Computed values

compound  space group  system  theory  remark  result  experiment
simple cubic Bi  -  -  r2SCAN+D3(BJ)  -  mean atomic volume 33.7 A^3/atom  Bi (R-3m): volume 35.39 Å³/atom (diffraction)
AlGa3P2As2  Cm, No. 8  +1.5% strain along [001], no Poisson relaxation  PBE  -  lowest optical phonon frequency at Γ (imaginary shown as negative) 66.24 1/cm  -
α-cristobalite SiO2  P41212  -  PBEsol+D3(BJ)  -  mean atomic volume 12.0 A^3/atom  volume 14.27 Å³/atom (diffraction)
Al4GaSb5  R3m, No. 160  -  PBE  -  formation energy -0.19 eV atom⁻¹  -
TaZrGe2  Pmmm, No. 47  -  PBE  -  formation energy -0.31 eV atom⁻¹  -
Ta  Fm-3m  -  PBEsol  doubtful: the cell is unstable against strain in DFT  elastic constant C11 107.3 GPa; elastic constant C12 251.7 GPa; elastic constant C44 50.58 GPa  -
SnZrHfBa3O9  Amm2, No. 38  -  PBE  -  formation energy -2.93 eV atom⁻¹  -
Hf3SnO8  P-4m2  -  PBE  -  calculated bandgap 2.44 eV  -
Sn  Pm-3m, No. 221  -  MS2  doubtful  average v_F 13.11 10⁵ m/s  -
ZnCdO2  P-4m2, No. 115  -  HSE06  -  calculated smallest valence-to-conduction band gap at the same k-point 1.451 eV  -
CsCl-type VMn  -  -  CHGNet 0.3.0 (machine-learned potential)  -  polycrystalline P-wave velocity 5.660 km s⁻¹; aggregate shear-wave velocity V_S 2.106 km s⁻¹; Debye temperature Θ_D from the average sound velocity 311.6 K  -
TaSi5C6  P3m1  +3% biaxial strain in the (0001) plane  RPBE  -  density of states N(E) averaged over approximately E_F ± 0.4 eV 0.163 states/eV per atom  -
SrZnTaO4  I4mm  -  PBEsol  -  calculated bandgap 0.00 eV  -
Fe3Pt  P2/m, No. 10  -  PBEsol  -  density of states N(E) averaged over approximately E_F ± 0.2 eV 0.751 states/eV per atom; average v_F 3.525 10⁵ m/s; spin polarization around the Fermi energy -53.74 %; largest atomic spin magnetic moment 2.790 μB  Fe3Pt (ordered fcc, Pm-3m): ordered moment 2.7 μB (for Fe)
AlGa4InSb6  P3m1, No. 156  -  MACE-MPA-0 (machine-learned potential)  -  Hill-averaged shear modulus G_H 24.15 GPa; E_VRH 61.96 GPa; elastic constant C11 80.31 GPa; elastic constant C12 34.64 GPa; elastic constant C13 25.20 GPa; elastic constant C33 97.00 GPa  -
Nb3Ta2TiN6  Cm, No. 8  -  PET-MAD-S 1.6 (machine-learned potential)  -  mean atomic volume 10.6 A^3/atom  -